Calculated properties

Within MS2, Li1 Mn4 O8 [R-3m] is found to have a maximum local spin moment of 2.573 μ_B.
Within r²SCAN, La1 Lu1 O6 Y2 [Pm] (remark: doubtful: it includes the strain energy of another functional's geometry) is found to have a heat of formation of -3.76 eV atom⁻¹.
Ni6 Pt3 Ta1 Ti2 [Pmm2] was studied in LDA, where its crystallographic density Dx equals 13.50 g/cm^3, its average nearest-neighbor distance ⟨dNN⟩ equals 2.549 angstrom, its lattice parameter a equals 3.715 angstrom, its lattice constant b equals 3.724 angstrom, its lattice parameter c equals 10.80 angstrom and its avg. NN distance at the Ni site (12 neighbors) equals 2.584 angstrom.
Within r²SCAN+D3(BJ), Mo2 Nb1 S8 W1 [Imm2] (under biaxial strain of +0.5% in the (010) plane) is found to have a lattice parameter a of 3.228 angstrom, a lattice constant b of 24.40 angstrom, a lattice parameter c of 5.598 angstrom, a crystallographic density Dx of 5.462 g/cm^3, an average nearest-neighbor distance ⟨dNN⟩ of 2.413 angstrom and a shortest S–X distance (X in the first shell) of 2.401 angstrom.
Mg1 O8 Sc4 Zn1 [F-43m] (+2.4% [001] uniaxial strain) was studied in PBEsol, where its CBM effective mass equals 0.55 mₑ.
Within r²SCAN, Nb1 O5 Ta1 [P2/m] is found to have a mean atomic volume of 17.2 Å^3/atom.
Within GFN1-xTB (tight binding), Mo1 S3 Se1 Ti1 [P3m1] (-1% [11-20] uniaxial strain) (remark: doubtful: it relaxed to a cell whose proportions differ from the given one's by over 8%) is found to have a mean atomic volume of 18.0 Å^3/atom.
Ga1 In1 Se3 [R3c] was studied in revPBE (remark: doubtful), where its density of states within about 0.2 eV of the Fermi energy equals 0.040 states/eV per atom.
Within PBE+D3(BJ), Pt1 Se2 Te2 W1 [P3m1] is found to have a heat of formation of -0.09 eV atom⁻¹.
NbTi3O8 [Cmmm] was studied in PBEsol, where its heat of formation equals -3.03 eV atom⁻¹.
Within PET-OMat-S (machine-learned potential), SbGaPAs [Pmm2] is found to have a mean atomic volume of 27.1 Å^3/atom.
Within PET-OMat-S+D3(BJ) (machine-learned potential), GeSn2N4 [Pm] is found to have a wavenumber of the lowest-lying optical phonon at the Brillouin zone centre (negative if imaginary) of -157.3 cm-1.
Within WC, MnCoPd2 [Pmmm] (+1% uniaxial strain along [001]) is found to have a density of states within about 0.2 eV of the Fermi energy of 0.865 states/eV per atom, a mean carrier speed at the Fermi energy of 2.973 10⁵ m/s, a spin polarization near the Fermi level of -63.63 % and a maximum local spin moment of 3.762 μ_B.
Pt1 Ru2 [Immm] was studied in PBEsol, where its density of states within about 0.2 eV of the Fermi energy equals 0.778 states/eV per atom, its mean carrier speed at the Fermi energy equals 5.062 10⁵ m/s, its isotropically averaged Drude plasma energy equals 7.001 eV and its product of resistivity and electron mean free path, averaged over directions equals 6.316 10⁻¹⁶ Ω m².
Ta1 Zr1 [Pm-3m] was studied in EAM (force field), where its bulk elastic modulus equals 149 GPa.
Within r²SCAN, As3 Ga2 In3 P2 [R3m] is found to have a mean atomic volume of 25.1 Å^3/atom.
As1 Cu2 Mn2 Sb1 [P4mm] was studied in PET-OMat-S (machine-learned potential), where its wavenumber of the lowest-lying optical phonon at the Brillouin zone centre (negative if imaginary) equals 58.53 cm-1.
Within PET-OMat-S (machine-learned potential), SnGeTe2 [R-3m] (+1% uniaxial strain along [11-20]) is found to have a mean atomic volume of 30.0 Å^3/atom.
2H-WSe2 [P63/mmc] (+3% biaxial strain in the (0001) plane) was studied in HSE06, where its theoretical band-gap energy equals 1.27 eV. Experimentally, unstrained WSe2 (2H, P63/mmc) has a band gap of 1.2 eV.
Within SCAN, Ba2 O6 Ti1 Zr1 [Fm-3m] is found to have a mean atomic volume of 13.7 Å^3/atom.
Within PBE+D3(BJ), Br1 Cl2 Lu2 P1 [P2/m] (remark: without LO-TO splitting) is found to have a highest phonon wavenumber at q = 0 (without LO–TO splitting) of 374 cm-1.
Within PBE, B2 Co1 Mn4 Si1 [I4/mcm] is found to have a heat of formation of -0.37 eV atom⁻¹.
Within WC, L10 FePt [P4/mmm] (under biaxial strain of +1.6% in the (001) plane) is found to have a mean atomic volume of 13.8 Å^3/atom. When unstrained FePt (P4/mmm) is measured, the volume is 13.70 Å³/atom (diffraction).
Hf1 O8 Zr3 [I-42m] was studied in PBEsol, where its theoretical band-gap energy equals 4.09 eV.
Within PBEsol, a nanosheet of Hf2 S3 Te3 (isotropic in-plane strain of +1%) is found to have a work function Φ of 4.66 eV.
Al1 N1 Zr2 [P6₃/mmc] was studied in PBEsol, where its bulk elastic modulus equals 152 GPa.
Within LDA, rhombohedral KNbO3 [R3m] (-0.8% biaxial strain in the (0001) plane) is found to have an elastic strain energy of 1.724 meV per atom and an avg. in-plane stress (+ = tension) of -2.884 GPa.
Within HSE06, Cl6 Cs2 Ir1 [Fm-3m] is found to have a maximum local spin moment of 0.617 μ_B.
Within rev-vdW-DF2, HfSSe [P3m1] is found to have a crystallographic density Dx of 6.851 g/cm^3, an average nearest-neighbor distance ⟨dNN⟩ of 2.587 angstrom, a lattice parameter a of 3.673 angstrom, a lattice parameter c of 6.005 angstrom and an avg. NN distance at the Hf site (6 neighbors) of 2.609 angstrom.
Within WC, Ba2 Mo1 Ni1 Se6 [Fm-3m] (remark: doubtful) is found to have a maximum local spin moment of 0.666 μ_B.
Cd4 S3 Sn1 Te2 [I4mm] was studied in PBE, where its density of states within about 0.2 eV of the Fermi energy equals 0.164 states/eV per atom.
Hf1 Zr1 [P-6m2] (under an applied pressure of 1.5 GPa) was studied in PBE, where its volume strain εV equals -1.442 %.